{"compound": "tetragonal Pb6 S3 Se2 Te1", "space_group": "P4/mmm, #123", "system": "at 1 GPa", "method": "TPSS", "average volume per atom [Å³ per atom]": 28.6}
{"compound": "InGaSe2Te", "space_group": "R3m", "method": "PBE+D3(BJ)", "average volume per atom [Å³ per atom]": 24.6}
{"compound": "Pt", "space_group": "Fm-3m", "system": "+0.8% biaxial strain in the (001) plane", "lab value": "unstrained Pt (Fm-3m): volume = 15.08 Å³/atom (diffraction)", "method": "DFT (PBE)", "average volume per atom [Å³ per atom]": 15.7}
{"compound": "tetragonal Bi2 Cl1 O4 Y1", "space_group": "P4/mmm, #123", "lab value": "volume = 16.46 Å³/atom (diffraction)", "method": "DFT (PBE)", "average volume per atom [Å³ per atom]": 17.5}
{"compound": "trigonal As1 B6 N3 P2", "space_group": "P31m, #157", "method": "PET-OMat-S (machine-learned potential)", "average volume per atom [Å³ per atom]": 9.1}
{"compound": "LiCaMg2", "space_group": "P4/mmm", "system": "+1.2% biaxial strain in the (001) plane", "method": "DFT (PBE)", "average volume per atom [Å³ per atom]": 26.3}
{"compound": "trigonal Mg2 Pb1 S1 Se2", "space_group": "P-3m1, #164", "method": "revPBE", "average volume per atom [Å³ per atom]": 23.3}
{"compound": "tetragonal ordered SrZr0.5Ti0.5O3", "space_group": "P4/mmm, #123", "system": "P4/mmm order with 67% unlike pairs", "method": "DFT (PBEsol)", "average volume per atom [Å³ per atom]": 12.9}
{"compound": "rhombohedral Bi3 In1 S3 Se3", "space_group": "R3m, #160", "system": "+2% biaxial strain in the (001) plane", "method": "PET-MAD-S 1.6+D3(BJ) (machine-learned potential)", "average volume per atom [Å³ per atom]": 26.9}
{"compound": "rhombohedral Br1 K1 O3", "space_group": "R3m, #160", "system": "-1% biaxial strain in the (0001) plane", "lab value": "unstrained Br1 K1 O3 (R3m): volume = 16.95 Å³/atom (diffraction)", "method": "DFT (PBE)", "average volume per atom [Å³ per atom]": 18.4}
{"compound": "orthorhombic Si2 Ti1 V1", "space_group": "Pmm2, #25", "system": "-1.2% biaxial strain in the (010) plane", "method": "MACE-MPA-0 (machine-learned potential)", "average volume per atom [Å³ per atom]": 13.5}
{"compound": "rhombohedral Br2 Mg1", "space_group": "R-3m, #166", "method": "PBE+D3(BJ)", "average volume per atom [Å³ per atom]": 26.4}
{"compound": "trigonal ordered NbS1.5Se0.5", "space_group": "P3m1, #156", "method": "GFN1-xTB (tight binding)", "average volume per atom [Å³ per atom]": 16.5}
{"compound": "Sn2ZrTiO6", "space_group": "P4/mmm", "method": "WC", "average volume per atom [Å³ per atom]": 13.1}
{"compound": "alpha-cristobalite SiO2", "space_group": "P43212", "lab value": "volume = 14.11 Å³/atom (10 K, diffraction)", "method": "Vashishta (force field)", "average volume per atom [Å³ per atom]": 13.5}
{"compound": "trigonal ordered Sn0.25Si0.75", "space_group": "P3m1, #156", "system": "at 3 GPa", "method": "DFT (PBEsol)", "average volume per atom [Å³ per atom]": 22.4}
{"compound": "Ruddlesden-Popper Sr3Fe2O6", "method": "DFT (PBE)", "average volume per atom [Å³ per atom]": 13.9}
{"compound": "cubic Ca1 O6 Sn1 Ti2", "space_group": "Fm-3m, #225", "method": "DFT (PBEsol)", "average volume per atom [Å³ per atom]": 11.6}
{"compound": "trigonal Ge1 Si4 Sn1", "space_group": "P3m1, #156", "method": "GFN1-xTB (tight binding)", "average volume per atom [Å³ per atom]": 23.9}
{"compound": "orthorhombic Cr1 O12 Os1 W2", "space_group": "Imm2, #44", "method": "PET-OMat-S (machine-learned potential)", "average volume per atom [Å³ per atom]": 13.9}
{"compound": "trigonal Cd6 S3 Se2 Te1", "space_group": "P3m1, #156", "method": "Stillinger-Weber (force field)", "average volume per atom [Å³ per atom]": 27.1}
{"compound": "Ag2PtO2", "space_group": "R-3m", "method": "RPBE", "average volume per atom [Å³ per atom]": 17.3}
{"compound": "tetragonal ordered AlAs0.25Sb0.75", "space_group": "I-42m, #121", "system": "+1.2% biaxial strain in the (001) plane", "method": "SCAN", "average volume per atom [Å³ per atom]": 27.9}
{"compound": "monoclinic Ag2 O2 Zn1", "space_group": "P2_1/c, #14", "system": "-1% biaxial strain in the (100) plane", "method": "PET-OMat-S (machine-learned potential)", "average volume per atom [Å³ per atom]": 14.9}